DFT results

Hf2ZrTiO8 in Cm, (010)-plane biaxial strain: -3% by DFT-r2SCAN (remark: doubtful) -> energy relative to the unstrained cell 30.10 meV/atom
W3MoSe8 in P-6m2 by rVV10 -> mean electron effective mass 0.59 m_e
CuInTe2 in R3m by DFT-PBEsol -> volume 29.3 Å³/atom; vs expt.: CuInTe2 (I-42d): volume 29.33 Å³/atom (diffraction)
Cs2AuTlI6 in P4/mmm by DFT-PBEsol -> theoretical band gap 0.00 eV
PbBr2 in Cmce, (001)-plane biaxial strain: +0.5% by DFT-HSE06 -> theoretical band gap 3.20 eV; vs expt.: unstrained PbBr2 (Pnma): optical gap 3.97 eV (8 K, polarized reflectance)
CdZn2O3 in Cm by HSE06@PBE -> theoretical band gap 1.56 eV
Pb2ZrTiO6 in P4mm by DFT-PBE -> lowest optical phonon at the zone centre (negative if imaginary) 46.30 cm⁻¹, mean electronic relative permittivity 6.171, long-wavelength refractive index (mean over directions) 2.484, birefringence (extraordinary less ordinary index) -0.085; vs expt.: PbZr0.5Ti0.5O3 (alloy, P4mm): refractive index 2.54 (film, ellipsometry at 633 nm); PbZr0.5Ti0.5O3 (perovskite, P4mm): electronic permittivity 5.64 (film, spectroscopic ellipsometry)
Ba2TiSnO6 in P4/mmm, (110)-plane biaxial strain: -1% by DFT-r2SCAN -> theoretical band gap 3.07 eV
WMoSe2Te2 in P-6m2 by PBE+D3(BJ) (remark: without LO-TO splitting) -> highest zone-center phonon frequency 336 cm-1
MoHfO4 in Cmmm, under 8 GPa pressure by DFT-HSE06 -> largest spin moment on one atom 1.121 μB
Sc3InB2N6 in C2 by DFT-PBEsol -> formation energy -0.85 eV/atom
MgZn3S4 in P3m1 by DFT-PBE -> volume 20.9 Å³/atom